Sc3Fe2RuSi3 (Amm2, #38) (under biaxial strain of -1.2% in the (001) plane) was studied in DFT-PBEsol, where its V/N equals 14.2 Å3/atom. SrMnAlIn2 (P4/mmm) was studied in DFT-r2SCAN (remark: not the ground state; doubtful), where its V/N equals 23.8 Å3/atom. Within r2SCAN+D3(BJ), ordered BCl0.5Br2.5 (Pm, #6) (under 1 GPa) is found to have a V/N of 27.0 Å3/atom. MgLi2SiTe4 (I-42m) was studied in DFT-r2SCAN, where its V/N equals 30.3 Å3/atom. LaTaO4 (I41/a, #88) was studied in DFT-HSE06, where its V/N equals 14.1 Å3/atom. In experiments on LaTaO4 (Cmc21), the volume is 13.70 Å³/atom (diffraction). Within DFT (LDA), TiNi2Sb (Fm-3m, #225) is found to have a V/N of 13.5 Å3/atom. Within TM, cubic Laves phase UAl2 (+3% strain applied along the [001] axis) is found to have a V/N of 18.8 Å3/atom. Within rev-vdW-DF2, ZrSe3 (P21/m) is found to have a V/N of 23.9 Å3/atom. Experiment gives it a volume of 23.89 Å³/atom (diffraction).